P4S5 [P21/m], +0.75% uniaxial strain along [001] | r²SCAN+D3(BJ) | atomic volume 22.8 Å3/atom [experiment: unstrained P4S5 (P21/m): volume 23.20 Å³/atom (diffraction)]
Sr2ZrSnO6 [P4mm] | revTPSS (remark: doubtful: it includes the strain energy of another functional's geometry) | relative energy vs. the Pmm2 polymorph -0.27 meV/atom
cubic perovskite barium zirconate, +0.5% uniaxial strain along [111] | r²SCAN | calculated energy band gap 3.69 eV [experiment: unstrained BaZrO3 (cubic perovskite, Pm-3m): band gap 4.76 eV (UV-visible transmittance)]
BaSrHf2O6 [P4/mmm], +1.5% biaxial strain in the (110) plane | PET-OMAD-S (machine-learned potential) | atomic volume 14.3 Å3/atom